{"formula": "AlGa3O8Ti", "sg": "Cm, #8", "xc": "r²SCAN+D3(BJ)", "theoretical lowest direct band-gap energy E_dir [eV]": 3.039}
{"formula": "CdO5SiSn", "sg": "C2/c, #15", "case": "external pressure of 16 GPa", "xc": "DFT (PBEsol)", "theoretical lowest direct band-gap energy E_dir [eV]": 2.952}
{"formula": "cadmium silicon phosphide chalcopyrite", "xc": "DFT-LDA", "theoretical lowest direct band-gap energy E_dir [eV]": 1.245, "experimental value": "smallest direct gap = 2.75 eV (chalcopyrite, 300 K, A, B, C transitions unresolved, electroreflectance)"}
{"formula": "Sn4TiS4Se6", "sg": "P3m1", "xc": "HSE06+D3(BJ)", "theoretical lowest direct band-gap energy E_dir [eV]": 1.104}
{"formula": "AlCuTe4Zn2", "sg": "I-42m, #121", "xc": "r2SCAN meta-GGA", "theoretical lowest direct band-gap energy E_dir [eV]": 1.639}
{"formula": "InLuRb2S4", "sg": "P2/m, #10", "case": "lattice fixed to that of Rb2InScS4", "xc": "HSE06 hybrid DFT", "theoretical lowest direct band-gap energy E_dir [eV]": 2.683}
{"formula": "Lu5O9Y", "sg": "P31m, #157", "case": "lattice fixed to that of La5YO9", "xc": "r²SCAN0", "theoretical lowest direct band-gap energy E_dir [eV]": 5.633}
{"formula": "AgIn2AsS2", "sg": "I-4m2", "xc": "SOGGA11", "theoretical lowest direct band-gap energy E_dir [eV]": 0.599}
{"formula": "In7PAs6", "sg": "R3m", "case": "at 4 GPa", "xc": "r2SCAN meta-GGA", "theoretical lowest direct band-gap energy E_dir [eV]": 0.500}
{"formula": "AgAlS2", "sg": "Pna21", "xc": "DD-RSH-CAM", "theoretical lowest direct band-gap energy E_dir [eV]": 4.039, "experimental value": "AgAlS2 (chalcopyrite, I-42d): band gap = 3.13 eV"}
{"formula": "cadmium chloride", "sg": "P-3m1, #164", "xc": "mTASK", "theoretical lowest direct band-gap energy E_dir [eV]": 6.219, "experimental value": "CdCl2 (R-3m): band gap = 6.4 eV (single crystal, near-normal-incidence reflectance)"}
{"formula": "Sr2P2O7", "sg": "C2/m", "case": "+3.38% shear strain between [001] and [010]", "xc": "DSH", "theoretical lowest direct band-gap energy E_dir [eV]": 9.549}